{"formula": "Cu2V3BiO8", "sg": "P-1", "xc": "PBE+U", "volume per atom [Å³/atom]": 12}
{"formula": "orthorhombic Ta₂O₅", "sg": "Pmmn, No. 59", "case": "ε_biax = +2.4% in the (001) plane", "xc": "SevenNet-0 (machine-learned potential)", "volume per atom [Å³/atom]": 15, "experimental value": "unstrained Ta2O5 (Pmmm): volume 12.73 Å³/atom (diffraction)"}
{"formula": "Cs2TiBr3I3", "sg": "R3m", "xc": "SevenNet-l3i5 (machine-learned potential)", "volume per atom [Å³/atom]": 42}
{"formula": "monoclinic W₂GeSi₃", "sg": "Cm, No. 8", "case": "ε_biax = -1.2% in the (001) plane", "xc": "DFT (PBE)", "volume per atom [Å³/atom]": 14}
{"formula": "orthorhombic Ag₇Cd", "sg": "Cmmm, No. 65", "xc": "DFT-LDA", "volume per atom [Å³/atom]": 17}
{"formula": "hcp Pd", "case": "initially HCP", "xc": "DFT (PBEsol)", "volume per atom [Å³/atom]": 15, "experimental value": "Pd (Fm-3m): volume 14.71 Å³/atom (diffraction)"}
{"formula": "hexagonal GdZnTl", "sg": "P6₃/mmc, No. 194", "case": "ε_biax = +0.8% in the (0001) plane", "xc": "DFT (PBEsol)", "volume per atom [Å³/atom]": 23}
{"formula": "monoclinic PtCu₅Sn₆", "sg": "C2/m, No. 12", "case": "ε_biax = +1% in the (001) plane", "xc": "DFT (PBEsol)", "volume per atom [Å³/atom]": 19}
{"formula": "wurtzite ZnO", "sg": "P6₃mc, No. 186", "xc": "r2SCAN+D3(BJ)", "volume per atom [Å³/atom]": 12, "experimental value": "volume 11.90 Å³/atom (298 K, diffraction)"}
{"formula": "trigonal Ca₃SnI₈", "sg": "P3m1, No. 156", "xc": "optB88-vdW", "volume per atom [Å³/atom]": 40}
{"formula": "tetragonal K₂TiMoO₆", "sg": "P4/mmm, No. 123", "xc": "r2SCAN meta-GGA", "volume per atom [Å³/atom]": 12}
{"formula": "hexagonal WHfS₂Se₂", "sg": "P-6m2, No. 187", "xc": "PBE+D3(BJ)", "volume per atom [Å³/atom]": 20}
{"formula": "trigonal GeSi₃", "sg": "P3m1, No. 156", "xc": "DFT (PBEsol)", "volume per atom [Å³/atom]": 21}
{"formula": "monoclinic Ni₄SiGe₃", "sg": "Pm, No. 6", "case": "ε_biax = +1% in the (001) plane", "xc": "PET-OMAD-S (machine-learned potential)", "volume per atom [Å³/atom]": 13}
{"formula": "SbTaCl8", "sg": "Cmmm", "case": "at 1 GPa", "xc": "PBE+D3(BJ)", "volume per atom [Å³/atom]": 26}
{"formula": "orthorhombic InBr", "sg": "Cmcm, No. 63", "case": "+2% axial strain in the [100] direction", "xc": "rev-vdW-DF2", "volume per atom [Å³/atom]": 32, "experimental value": "unstrained InBr (Cmcm): volume 32.67 Å³/atom (diffraction)"}
{"formula": "monoclinic Ag₃Cu₃Sn₂", "sg": "Pm, No. 6", "case": "ε_biax = -1.5% in the (001) plane", "xc": "PET-OMAD-S (machine-learned potential)", "volume per atom [Å³/atom]": 16}
{"formula": "monoclinic SnGeSi₂O₈", "sg": "Pm, No. 6", "case": "ε_biax = -0.75% in the (001) plane", "xc": "r2SCAN+D3(BJ)-ATM", "volume per atom [Å³/atom]": 9}
{"formula": "hexagonal LiZnSb", "xc": "PET-OMAD-S (machine-learned potential)", "volume per atom [Å³/atom]": 20}
{"formula": "orthorhombic Co₄Pt₂TiNiAl₈", "sg": "Imm2, No. 44", "case": "ε_biax = +2% in the (001) plane", "xc": "PET-MAD-S 1.6 (machine-learned potential)", "volume per atom [Å³/atom]": 13}
{"formula": "monoclinic Ta₅Nb", "sg": "P2/m, No. 10", "xc": "SevenNet-0 (machine-learned potential)", "volume per atom [Å³/atom]": 18}
{"formula": "CsCl-type RbBr", "sg": "Pm-3m", "xc": "SevenNet-l3i5+D3(BJ) (machine-learned potential)", "volume per atom [Å³/atom]": 35, "experimental value": "RbBr (Fm-3m): volume 40.65 Å³/atom (diffraction)"}
{"formula": "rhombohedral AgNO₃", "sg": "R3m, No. 160", "xc": "DFT (PBE)", "volume per atom [Å³/atom]": 14, "experimental value": "AgNO3 (Pbca): volume 12.97 Å³/atom (diffraction)"}
{"formula": "Al4P3As", "sg": "R3m", "xc": "PBE+D3(BJ)", "volume per atom [Å³/atom]": 21}